Calculated properties

We ran rev-vdW-DF2+U on monoclinic FePS3 (C2/m) and found that its magnetization M is 0.80 μB/atom.
When cubic KH (potassium hydride) (Fm-3m) is calculated with PBEsol, the average electronic part of the relative permittivity is 2.854.
When Al3AsSb2 (P3m1) (+3% biaxial strain in the (11-20) plane) is calculated with PBE0 (remark: doubtful: it includes the strain energy of another functional's geometry), the ΔE vs. the undeformed cell is 29.36 meV per atom.
We ran PBEsol on pyrite-type PtBi2 (Pa-3) (remark: doubtful: it includes the strain energy of another functional's geometry) and found that its total energy with respect to the P31m structure is -24.65 meV per atom.
We ran PBE on TiAgPt2 (P4/mmm) and found that its atomic volume is 15.9 A^3/atom.
When tetragonal In3GaN2As2 (P-4m2) ((100) biaxial strain, ε = +2%) is calculated with PBEsol, the calculated bandgap energy is 0.00 eV.
We ran MEAM (force field) on CsCl-type FeAl ((001) in-plane biaxial strain of +2.4%, no out-of-plane cell relaxation) and found that its ΔE vs. the undeformed cell is 10.83 meV per atom and its mean in-plane stress σ∥ (positive = tensile) is 5.457 GPa.
When MgAuN (F-43m) is calculated with PBE, the atomic volume is 14.5 A^3/atom.
When tetragonal TiSiO4 (I-4) (lattice parameters set to GeSiO4 values) is calculated with PBE, the frequency of the lowest Γ-point optical mode (negative values denote imaginary frequencies) is 122.5 1/cm.
We ran LDA on Al2InGaO6 (P-6m2) (remark: doubtful: it includes the strain energy of another functional's geometry) and found that its E_form is -2.40 eV per atom.
We ran LDA on tetragonal SrSn2O3 (strontium tin oxide) (P4/nmm) and found that its calculated bandgap energy is 0.00 eV.
When InGaO3 (P63/mmc) (-1.6% biaxial strain in the (0001) plane) is calculated with LDA, the calculated bandgap energy is 1.88 eV. As measured, unstrained InGaO3 (β-Ga2O3 type, C2/m) has a band gap of 3.3 eV (approximate).
We ran PBE on hexagonal LiBeSb (lithium beryllium antimonide) (P63/mmc) and found that its elastic tensor component C13 is 8.07 GPa, its elastic tensor component C33 is 34.19 GPa, its elastic tensor component C44 is 10.72 GPa, its Poisson's ratio (Voigt–Reuss–Hill average) is 0.230, its longitudinal wave velocity of the polycrystalline aggregate is 4.301 km/s and its transverse elastic wave velocity in the polycrystal is 2.546 km/s.
We ran PBEsol on Fe13Mn3 (P4/mmm) (+1.5% biaxial strain in the (001) plane, other dimensions held) and found that its magnetization M is 1.92 μB/atom.
We ran LDA on orthorhombic Mo2Se3Te (Imm2) and found that its direction-averaged hole mass mh (harmonic mean) is 1.134 m0.
When cubic W-Al compound WAl12 (Im-3) is calculated with PBEsol, the lattice parameter along the a axis is 7.540 angstrom, the ρ is 3.933 g cm⁻³ and the mean nearest-neighbour (NN) spacing is 2.717 angstrom. As measured, it has a = 7.58 Å (WAl12 type) and a density of 3.88 g/cm³ (cubic).
When cubic Ag-Cu-Sn compound AgCu2Sn (F-43m) (at 8 gigapascals) is calculated with PBEsol, the lattice parameter along the a axis is 6.164 angstrom, the ρ is 10.03 g cm⁻³, the mean nearest-neighbour (NN) spacing is 2.669 angstrom, the shortest Sn–X distance (X in the first shell) is 2.669 angstrom, the maximum first-shell Sn–neighbour separation r_max is 2.669 angstrom and the volumetric strain is -5.774 %.
We ran PBEsol on rhombohedral W-Cr compound W6Cr7 (R-3m) (remark: doubtful: it includes the strain energy of another functional's geometry) and found that its E_form is 0.07 eV per atom.
We ran PBE on InGaP2 (P3m1) (-2.25% biaxial strain in the (10-10) plane, other dimensions held) and found that its direction-averaged hole mass mh (harmonic mean) is 0.193 m0, its ΔE vs. the undeformed cell is 13.20 meV per atom and its mean in-plane stress σ∥ (positive = tensile) is -4.081 GPa.
When trigonal Rh-Cu compound RhCu2 (P-3m1) is calculated with PBEsol, the product of resistivity and electron mean free path in the ab plane is 6.777 10⁻¹⁶ Ω m² and the ρλ along the c-axis is 7.905 10⁻¹⁶ Ω m².
We ran PBE+D3(BJ) on tetragonal CdCl2 (cadmium chloride) (P-4m2) and found that its atomic volume is 28.4 A^3/atom. When CdCl2 (R-3m) is measured, the volume is 24.94 Å³/atom (diffraction).
When LuBa2Cu3O6 (P4/mmm) (-2.4% biaxial strain in the (001) plane) is calculated with r2SCAN+SOC (remark: doubtful: the average over energy may be far from the value at the Fermi level itself, and can even change the other way), the electronic density of states near the Fermi level (within about 0.4 eV) is 0.225 states/eV per atom.
We ran PBEsol on orthorhombic Co-Au-In-Bi compound CoAuInBi (Pmn21) (+1.5% shear, axes [001] and [010]) and found that its electronic density of states near the Fermi level (within about 0.2 eV) is 0.613 states/eV per atom, its ΔE vs. the undeformed cell is 0.443 meV per atom and its shear stress σs is 0.484 GPa.
When rhombohedral ZnSiAsSb (R3m) ((0001) biaxial strain, ε = +0.5%) is calculated with PBE+D3(BJ), the electronic density of states near the Fermi level (within about 0.2 eV) is 0.327 states/eV per atom and the average electron speed at the Fermi level is 4.339 10⁵ m/s.
We ran LDA on orthorhombic Zr2GeSiO8 (Cmm2) (remark: doubtful: it includes the strain energy of another functional's geometry) and found that its E_form is -3.05 eV per atom.
When hexagonal YN (yttrium nitride) (P63/mmc) is calculated with r²SCAN, the frequency of the lowest Γ-point optical mode (negative values denote imaginary frequencies) is 161.6 1/cm.
We ran PET-OMat-S (machine-learned potential) on trigonal Zr2Si4CGe5 (P3m1) and found that its atomic volume is 20.3 A^3/atom.
When MnNbSb2 (P-3m1) is calculated with PET-OMat-S (machine-learned potential), the atomic volume is 21.0 A^3/atom.
When RbKSb2O6 (P4/mmm) is calculated with PBEsol, the atomic volume is 12.9 A^3/atom.
When tetragonal Hf2ZrC3 (hafnium zirconium carbide) (I4/mmm) is calculated with PBE, the E_form is -0.98 eV per atom.
When Ba2FeTaO6 (Fm-3m) is calculated with PBEsol (remark: doubtful: the gap is so narrow that the bands may be inverted), the direction-averaged hole mass mh (harmonic mean) is 0.693 m0.
We ran LDA on cubic Au-Cd compound Au3Cd (Fm-3m) (remark: doubtful: it includes the strain energy of another functional's geometry) and found that its E_form is -0.10 eV per atom.